Calculated properties

formula & symmetry & system & theory & remark & result & lab value \\
\hline
SrSiAs2 & I-42d, tetragonal & - & DFT-LDA & doubtful: it includes the strain energy of another functional's geometry & formation energy -0.63 eV/atom & - \\
Pb4Cd3Te2SSe4 & Cm, monoclinic & - & DFT (PBEsol) & doubtful: the cell and its end members may not have kept one structure & energy of mixing from Pb4Cd3S3Se4 and Pb4Cd3Te3Se4 in the Cm structure 6.640 meV/atom & - \\
Zr4CrZn3 & P4/mmm, tetragonal & (110) face, 9.3 Å slab & HSE06 hybrid DFT & - & theoretical band gap 0.00 eV & - \\
Pd3AuZn4 & P4/mmm, tetragonal & - & r2SCAN meta-GGA & - & lattice constant a 2.926 Å; lattice constant c 13.41 Å; density 11.24 g/cm³; mean distance to the nearest neighbour 2.648 Å; shortest distance between two atoms 2.630 Å & - \\
HfZrCS & R3m, rhombohedral & neutral missing Zr atom (v_Zr), 28-atom supercell & DFT (PBEsol) & - & density of states within about 0.4 eV of the Fermi level 0.267 states/eV per atom & - \\
Ag2ZnSiTe4 & Fmm2 & - & r2SCAN meta-GGA & - & theoretical band gap 0.46 eV & - \\
CaPt3B & P-31m, trigonal & neutral interstitial Ar (Ar_i), 30-atom supercell & r2SCAN meta-GGA & - & density of states within about 0.4 eV of the Fermi level 0.278 states/eV per atom & - \\
Y4SnTe4 & C2/m, monoclinic & (010) face, 4.3 Å slab & r2SCAN meta-GGA & - & electron affinity 3.99 eV & - \\
Pt2In3 & P-3m1, trigonal & - & rMS-RPBEl & - & density of states within about 0.4 eV of the Fermi level 0.252 states/eV per atom & - \\
LaPtPdAl2 & P4/nmm, tetragonal & (100) face, 6.5 Å slab & PET-MAD-S 1.6 (machine-learned potential) & - & surface energy 1.36 J/m2 & - \\
Fe3Co5Pt & Imm2, orthorhombic & - & PET-OMat-S (machine-learned potential) & doubtful: the cell and its end members may not have kept one structure & energy of mixing from Co8Pt and Fe8Pt in the I4/mmm structure 8.262 meV/atom & - \\
Sc4PtAu3 & Pmmm & neutral Au-on-Sc antisite (next to 4 Au, 4 Pt and 6 Sc), 32-atom cell, from the pure elements & PET-OMat-S (machine-learned potential) & - & formation energy 0.02 eV & - \\
HfTaSe2Te2 & P-1 & neutral Se-on-Te antisite (next to 1 Hf and 2 Ta), 24-atom cell & r²SCAN+D3(BJ) & - & mean outward shift of the defect site's first shell of neighbours -0.049 Å; largest shift of a host atom 0.054 Å & - \\
YSO & Cmce & (110) surface, 7.7 Å film & HSE06 hybrid DFT & - & surface energy 1.08 J/m2 & - \\
NbRuGe & P-6m2 & (11-20) surface, 6.4 Å film & r2SCAN meta-GGA & - & theoretical band gap 0.00 eV & - \\
Rb2K2BeAs2 & R-3m & - & HSE06 hybrid DFT & - & theoretical band gap 1.35 eV & - \\
BaNiAuP & P4/nmm, tetragonal & (101) face, 3.7 Å slab & r²SCAN+SOC & - & electron affinity 4.09 eV & - \\
Cu3Sn & P63/mmc & (11-20) surface, 13.7 Å film & r2SCAN meta-GGA & - & density of states within about 0.2 eV of the Fermi level 0.321 states/eV per atom & - \\
Rb2CuAuBr6 & I4/mmm, tetragonal & - & r2SCAN meta-GGA & - & hole mass (harmonic mean over directions) 0.260 m_e & - \\
Cu4Hg2Si2Te3S5 & Pm & - & r2SCAN meta-GGA & - & volume 22.4 Å³/atom & - \\
MnCoPt2Pd2Ni10 & I4/mmm, tetragonal & - & r2SCAN meta-GGA & - & net magnetic moment 0.89 μB/atom & - \\
Hf2ZrTaS8 & C2/m, monoclinic & 2D form, thickness 1 layer & r²SCAN+D3(BJ)-ATM & - & cleavage energy 0.29 J/m2 & - \\
ordered NbW0.5Mo0.5Se4 & P1, triclinic & neutral missing Nb atom (v_Nb) (site 1 of 2), 24-atom supercell & r²SCAN+rVV10 & doubtful: the cells may differ in a second way, such as a distortion that only some of them made, so their differences needn't come from the stated change & density of states within about 0.4 eV of the Fermi level 0.398 states/eV per atom & - \\
Hf2Zn2Ga & P4/mbm, tetragonal & (100) face, 6.4 Å slab & DFT (PBEsol) & - & density of states within about 0.2 eV of the Fermi level 0.657 states/eV per atom & - \\
Pb6SSe4Te & P1, triclinic & neutral S-on-Pb antisite defect (S_Pb) (next to 6 Se), 36-atom supercell & DFT-LDA & - & net spin moment of the cell 1.999 μB; largest spin moment on one atom 0.825 μB & - \\
ordered Mg0.5Cd0.25Zn0.25Se & Cm, monoclinic & (010) face, 8.3 Å slab & DFT-LDA & doubtful: it includes the strain energy of another functional's geometry & surface energy 0.50 J/m2 & - \\
La2MoO6 & I4_1/acd, tetragonal & vanadium substitutional on Mo, 1/4 substitution & DFT (PBEsol) & - & theoretical widest gap near the Fermi level 2.525 eV; theoretical gap between filled and empty levels 0.000 eV & La2MoO6 (I41/acd): optical gap 3.65 eV (at an unstated temperature, by reflection spectroscopy, on a powder) \\
NbMoSn2S8 & Pmm2, orthorhombic & neutral missing S atom (v_S) (next to 1 Nb and 2 Sn), 24-atom supercell & r²SCAN+rVV10 & - & density of states within about 0.4 eV of the Fermi level 0.242 states/eV per atom & - \\
Cd3BPO7 & Cm & - & DFT (PBEsol) & - & mean electron effective mass 0.40 m_e & - \\
CoMnO3 & R-3, rhombohedral & neutral interstitial Li (Li_i), 40-atom supercell & HLE16 & - & net spin moment of the cell 0.999 μB; largest spin moment on one atom 3.767 μB & - \\
MgHgTe2 & P3m1 & Li substituting for Mg, 1 in 9 & HSE06 hybrid DFT & - & theoretical widest gap near the Fermi level 1.006 eV; theoretical gap between filled and empty levels 0.000 eV & - \\
Ba2Cu4Zn5 & C2/m, monoclinic & (001) face, 12.4 Å slab & r2SCAN meta-GGA & - & surface energy 0.76 J/m2 & - \\